Computed values

[r2SCAN meta-GGA] monoclinic AuHf30SbC15TeBr28 (space group Cm): calculated band gap = 0.0 eV
[r2SCAN meta-GGA] trigonal Ru-Ir-Zn compound RuIr2Zn9(0001) (space group P-3m1): surface energy per unit area = 1.1 J m-2
[r2SCAN meta-GGA] Rh2FeIn (space group Fm-3m), (110) surface: work function = 4.6 eV
[r2SCANh] La16In14SnRuO48 (space group P1): bandgap calculated with spin–orbit coupling (SOC) = 1.95 eV, mass per unit volume = 7.21 g/cm³, ΔE vs. competing phases = 16 meV atom⁻¹
[r2SCAN meta-GGA] tetragonal ZrSiS(001) (space group P4/nmm): surface energy per unit area = 0.4 J m-2
[r2SCAN meta-GGA] hexagonal Ru3B (ruthenium boride) (space group P6322): mean atomic volume = 12 Å^3/atom
[HSE06 hybrid DFT] triclinic Gd8Si4O19 (space group P1): bandgap calculated with spin–orbit coupling (SOC) = 3.64 eV
[HSE06 hybrid DFT] rhombohedral CdIn4P4S (space group R3m): calculated min. direct gap = 1.30 eV, bandgap calculated with spin–orbit coupling (SOC) = 1.26 eV
[r2SCAN meta-GGA] Zn2AlPN4 (space group I-4): magnetization M = 0.0 μB per atom
[HSE06 hybrid DFT] rhombohedral PrCuO2 (praseodymium copper oxide) (space group R-3m) (remark: 4f levels left out): calculated min. direct gap = 3.81 eV, bandgap calculated with spin–orbit coupling (SOC) = 3.65 eV
[r2SCAN+rVV10] I-Cu2WS4(001): electron affinity (semilocal DFT) = 4.26 eV, ionization energy (IE) calculated with a semilocal XC functional = 5.81 eV
[r2SCAN meta-GGA] CaIrO3 (space group P21/c): largest site-resolved magnetic moment = 0.27 Bohr magnetons, magnetization = 0.00 T, absolute DOS spin polarization at EF = 0.00 %, magnetic energy difference ΔE = E_other − EFM (lowest-energy other order) = -6 meV per magnetic atom [expt.: CaIrO3 (Cmcm): saturation moment per atom = 0.008 μB (polycrystal, 5 K, SQUID magnetometry)]
[r2SCAN meta-GGA] cubic Bi4Ti3O12 (bismuth titanium oxide) (space group I-43d): mean atomic volume = 17 Å^3/atom [expt.: Bi4Ti3O12 (Fmmm): volume = 12.97 Å³/atom (diffraction)]
[r2SCAN meta-GGA] tetragonal Ti-Ta-Al compound Ti2TaAl (space group I4/mmm): bulk modulus B0 = 140 GPa
[r2SCAN+rVV10] orthorhombic Mg10Cd4SnTe16 (magnesium cadmium tin telluride) (space group Pma2): mean atomic volume = 34 Å^3/atom
[r2SCAN+rVV10] tetragonal NbS (niobium sulfide) (space group I41md), (112) slab: surface energy per unit area = 1.4 J m-2
[r2SCAN meta-GGA] Hf2Zr2TiC3N2 (space group Cm): mass per unit volume = 9.06 g/cm³, ΔE vs. competing phases = 36 meV atom⁻¹, cohesive energy = 7.54 eV per atom, density of states at the Fermi energy = 0.23 per eV per atom
[r2SCAN+rVV10] trigonal Ca7Cd4Sb4Te5(01-16) (space group P-3m1): surface energy per unit area = 0.7 J m-2
[r2SCAN meta-GGA] monoclinic ZnMn2O3 (zinc manganese oxide) (space group C2/m): largest site-resolved magnetic moment = 4.19 Bohr magnetons, magnetization = 0.00 T, magnetic energy difference ΔE = E_other − EFM (lowest-energy other order) = -77 meV per magnetic atom
[r2SCAN meta-GGA] rhombohedral BaNiO3 (barium nickel oxide) (space group R-3m), neutral oxygen vacancy: ΔM_tot per vacancy = 2 Bohr magnetons
[r2SCAN meta-GGA] Sc2PbC MAX phase(10-12): work function = 3.0 eV
[r2SCAN meta-GGA] orthorhombic K2O2 (potassium oxide) (space group Cmce): mass per unit volume = 2.44 g/cm³, ΔE vs. competing phases = -92 meV atom⁻¹, cohesive energy = 3.02 eV per atom [expt.: density = 2.4 g/cm³]
[r2SCAN+rVV10] orthorhombic LiMoO2(AsO4) (space group Pna21): mass per unit volume = 4.51 g/cm³, ΔE vs. competing phases = 20 meV atom⁻¹, cohesive energy = 4.98 eV per atom [expt.: density = 4.35 g/cm³ (directly measured density)]
[r2SCAN meta-GGA] Li6AcSb3 (space group R-3m): magnetization M = 0.0 μB per atom